{"formula": "Ta", "sg": "Fm-3m", "xc": "DFT-PBEsol", "remark": "doubtful: the cell is unstable against strain in DFT", "second-order elastic constant C11 [GPa]": 108.6, "second-order elastic constant C12 [GPa]": 250.2, "second-order elastic constant C44 [GPa]": 51.49}
{"formula": "CrWN₂", "sg": "P4/mmm", "xc": "DFT-PBEsol", "volume [Å³ per atom]": 9.4}
{"formula": "rock-salt NbC", "sg": "Fm-3m", "xc": "DFT-PBE", "volume [Å³ per atom]": 11.2, "experiment": "volume = 11.16 Å³/atom (diffraction)"}
{"formula": "Li₃NbS₄", "sg": "P-43m", "case": "(001) plane strained biaxially by +1.5%", "xc": "HSE06@PBE", "calculated smallest direct gap [eV]": 4.346}